First-principles data

Measurements on Ag (Fm-3m) find a volume of 17.05 Å³/atom (293 K, diffraction).
Task: estimate the LDA result for bcc Ag.
Answer: atomic volume 16.1 Å^3/atom

Task: estimate the PBE result for hexagonal MgCo₄Ge (P6̄m2).
Answer: atomic volume 12.1 Å^3/atom

Q: What does PBE give for rhombohedral ordered MgTi₀.₅Hf₀.₅O₃ (R3) (remark: doubtful)?
A: The orientationally averaged effective hole mass (harmonic average) is 2.477 m_e.

In the lab, unstrained SiC (3-layer polytype, F-43m) shows a highest zone-centre phonon of 795 cm⁻¹ (Raman).
Task: estimate the PBEsol result for SiC (P3m1) (+2.4% biaxial strain in the (10-10) plane, other dimensions held) (remark: without LO-TO splitting).
Answer: highest phonon wavenumber at q = 0 (without LO–TO splitting) 870 cm-1

Task: estimate the r2SCAN result for tetragonal AgSrSF (P4/nmm).
Answer: atomic volume 18.9 Å^3/atom

Task: estimate the PET-OMAD-S+D3(BJ) (machine-learned potential) result for rhombohedral NaAsSSe (R3m).
Answer: elastic stiffness coefficient c44 34.14 GPa, Poisson's ratio νH in the Hill approximation 0.226, vL (polycrystal) 4.754 km s⁻¹, transverse elastic wave velocity in the polycrystal 2.830 km s⁻¹ and elastic Debye temperature θD 342.1 K

Task: estimate the PBE result for rhombohedral CrCuAsI (R3m).
Answer: D(E) averaged from about 0.2 eV below to about 0.2 eV above EF 0.192 states/eV per atom, Fermi-surface average of vF 2.060 10⁵ m/s, DOS spin polarization near EF 99.84 % and largest atomic spin magnetic moment 3.120 μB

Task: estimate the PBE0@PBE result for rhombohedral ordered InP₀.₈₇₅As₀.₁₂₅ (R3) (-3.6% uniaxial deformation along [0001]) (remark: doubtful: the step to a band edge, which was taken from another method's bands, may not hold here).
Answer: computed Eg 0.43 eV